First-principles data

PBE0 run on tetragonal K₂NaScF₆ (potassium sodium scandium fluoride) (I4/mmm) finished: theoretical energy band gap = 9.63 eV
PBE run on IrCo3 (Cmc21), -0.8% biaxial strain in the (001) plane finished: theoretical energy band gap = 0.00 eV
WC run on monoclinic Ru-Rh-Ni compound Ru₂RhNi (P2/m), keeping the Ru₂CoNi lattice finished: theoretical energy band gap = 0.00 eV
HSE06@PBE run on monoclinic Ge₂Bi₂SeTe₄ (Cm), under biaxial strain of +3% in the (001) plane, other dimensions fixed (remark: doubtful: the k-points may have missed a band edge, or a crossing of bands) finished: theoretical energy band gap = 0.51 eV
r²SCAN run on CsCl-type sodium bromide finished: theoretical energy band gap = 3.77 eV [measured: NaBr (NaCl structure, Fm-3m): band gap = 7.5 eV]
PBE0 run on Ba3ZrTi2O9 (P4/mmm) finished: theoretical energy band gap = 3.89 eV
r²SCAN run on marcasite-type ruthenium diphosphide, pressure: 12 GPa finished: theoretical energy band gap = 0.56 eV [measured: RuP2 (Pnnm) at ambient pressure: optical gap = 1.0 eV (ceramic, 298 K, approximate, sintered, diffuse reflectance)]
GW (G0W0 from PBE) run on ZrS2 (P42/nmc) finished: theoretical energy band gap = 1.53 eV [measured: ZrS2 (P-3m1): band gap = 1.82 eV]
HSE03 run on hexagonal SnSeTe (P6₃mc) finished: theoretical energy band gap = 0.00 eV
GFN1-xTB (tight binding) run on monoclinic SnSi₃C₂Ge₂ (Cm), uniaxially strained by +2% along [100] finished: theoretical energy band gap = 0.00 eV
revPBE run on tetragonal ordered Zr₀.₂Ti₀.₈N (I4/m), (001) plane strained biaxially by -1% finished: theoretical energy band gap = 0.00 eV
PBE run on tetragonal Mn-Co-Ni compound MnCoNi₆ (P4/mmm), (001) plane strained biaxially by +3% finished: theoretical energy band gap = 0.00 eV
B3LYP run on zinc telluride finished: theoretical energy band gap = 2.22 eV [measured: band gap = 2.2 eV (sphalerite)]
TPSS run on tetragonal Mg₃Sn₂O₅ (magnesium tin oxide) (I4/mmm), keeping the Mg₃Zn₂O₅ lattice finished: theoretical energy band gap = 0.00 eV
HSE03 run on alpha-TeO2 (P41212) finished: theoretical energy band gap = 3.70 eV [measured: optical gap = 3.75 eV (α)]
HSE06@PBE run on trigonal ordered Cd₀.₂₅Mg₀.₇₅S (P3m1) finished: theoretical energy band gap = 3.18 eV
PBE run on half-Heusler CuCdSb, keeping the MgCuSb lattice finished: theoretical energy band gap = 0.00 eV
HSE06@PBE run on orthorhombic HfGeTe₄ (Cmc2₁), under biaxial strain of +1.5% in the (010) plane, other dimensions fixed finished: theoretical energy band gap = 0.61 eV [measured: unstrained HfGeTe4 (Cmc21): optical gap = 0.6 eV (assuming an indirect gap, at room temperature, from a Tauc plot of absorption)]
LAK run on monoclinic SnK₂GeCl₆ (Pm), under biaxial strain of +1.5% in the (100) plane, other dimensions fixed finished: theoretical energy band gap = 3.40 eV
HSE06@PBE run on trigonal Ga₃InTe₂Se₂ (P3m1) finished: theoretical energy band gap = 0.86 eV
PBE+D3(BJ) run on trigonal Sn₃S₅Se (P3m1), (0001) plane strained biaxially by -0.75% finished: theoretical energy band gap = 0.71 eV
r²SCAN run on tetragonal W-Al compound W₂Al (P4₂/mnm), (110) plane strained biaxially by +1% finished: theoretical energy band gap = 0.00 eV
r²SCAN run on hexagonal Eu-Pt-Bi compound EuPtBi (P6̄m2), pressure: 2 GPa (remark: doubtful: the cell isn't fully relaxed) finished: theoretical energy band gap = 0.00 eV
PBE run on tetragonal Co-Ni-Al compound CoNiAl₂ (P4/mmm), keeping the CoPtAl₂ lattice finished: theoretical energy band gap = 0.00 eV